- cubic In5Sn24Sb5 [F-43m]: r²SCAN B0 36 GPa
- Ba4NiP2 [I-42d]: r²SCAN B0 30 GPa
- Li3Ag3PbBr8 [R-3m]: r²SCAN+rVV10 B0 31 GPa
- tetragonal Li6Mg2ZnSi3Te12 [I-4]: r²SCAN B0 28 GPa
- tetragonal Ag2CdGeTe4 [I-4]: r²SCAN+rVV10 B0 46 GPa
- MnCu3 [Pm-3m]: r²SCAN B0 136 GPa
- monoclinic Hg2In2Se5 [C2]: r²SCAN+rVV10 B0 35 GPa
- rhombohedral NaScTi2O6 [R-3]: r²SCAN B0 73 GPa
- rhombohedral Zn2Pt3O8 [R3m]: r²SCAN B0 82 GPa
- murdochite (PbCu6O8): r²SCAN+U B0 140 GPa
- monoclinic MgZn4O5 [P2_1]: r²SCAN B0 144 GPa
- chalcopyrite CdSnP2 [I-42d]: r²SCAN+rVV10 B0 68 GPa
- orthorhombic YCuO3 [Cmme]: r²SCAN+U B0 140 GPa
- hexagonal YFeO3 [P6_3cm]: r²SCAN+U B0 170 GPa
- monoclinic Li2CrO3 [C2/c]: r²SCAN+U B0 93 GPa
- orthorhombic Hf3Ta2C5 [Immm]: r²SCAN B0 284 GPa
- rhombohedral KNaCu6S4 [R-3m]: r²SCAN+rVV10 B0 25 GPa
- tetragonal Ba3SrSc2Ta2O12 [P4_2/mcm]: r²SCAN B0 164 GPa
- orthorhombic antiperovskite Ba3SiO: r²SCAN+rVV10 B0 43 GPa
- AlAsO4 [I41md]: r²SCAN B0 233 GPa [observed: AlAsO4 (low-quartz type, P3121): bulk modulus 36 GPa (single crystal, single-crystal X-ray diffraction in diamond-anvil cell)]
- SiNF [P63mc]: r²SCAN+rVV10 B0 85 GPa
- orthorhombic AgInTeSe [I2_12_12_1]: r²SCAN B0 45 GPa
- NaDyS2 [R-3m]: r²SCAN+rVV10 B0 52 GPa
- tetragonal ZnCoRhO4 [P4_122]: r²SCAN B0 213 GPa